First-principles data

Formula & Symmetry & System & Theory & Result & lab value \\
\hline
beta′-TaRu & - & biaxially strained by -1% in the (100) plane & DFT (PBEsol) & average volume per atom 15.4 Å³/atom & unstrained TaRu (P4/mmm): volume = 15.79 Å³/atom (diffraction) \\
BaAg2 & P6/mmm & - & PET-OMAD-S (machine-learned potential) & bulk modulus 34 GPa & - \\
Cs$_{4}$Au$_{2}$BiP & Amm2 & - & DFT (r2SCAN) & hole effective mass (harmonic mean over directions) 1.059 m_0 & - \\
CsLiSe & Cmcm & - & hybrid DFT (HSE06) & average volume per atom 39.2 Å³/atom & - \\